First-principles data

When ordered Mg₀.₂₅Hg₀.₇₅O in I4/mmm is calculated with HSE, the computed energy band gap is 0.00 eV.
When Heusler MnCo₂Sn (uniaxially strained by +3% along [110]) is calculated with HSE, the computed energy band gap is 0.00 eV.
When Ga0.25Al0.75N (alloy, wurtzite, P63mc) is measured, the band gap is 5.25 eV (film, 300 K, deep-UV photoluminescence). We ran GLLB-SC on ordered Ga₀.₂₅Al₀.₇₅N in Amm2 and found that its computed energy band gap is 5.28 eV.
Measurements on unstrained TiO2 (brookite, Pbca) find a band gap of 3.0 eV. When brookite titania in Pbca ([100]–[001] shear strain: +2.25%) is calculated with r2SCAN0, the computed energy band gap is 4.96 eV.
We ran PBEsol+SOC on palladium nickel oxide (PdNiO₂) in R3̄m and found that its computed energy band gap is 0.00 eV.
We ran GGA-PBEsol on VNi5 in F-43m and found that its computed energy band gap is 0.00 eV.
We ran CAM-B3LYP+SOC on potassium lanthanum titanium oxide (KLaTi₂O₆) in C2/m (uniaxially strained by -1% along [010]) and found that its computed energy band gap is 8.22 eV.
Experimentally, unstrained ZnO (hexagonal) has a band gap of 3.3 eV (4 K, direct). We ran DD-r2SCANH on rock salt zinc(II) oxide (uniaxially strained by -0.75% along [001]) and found that its computed energy band gap is 3.17 eV.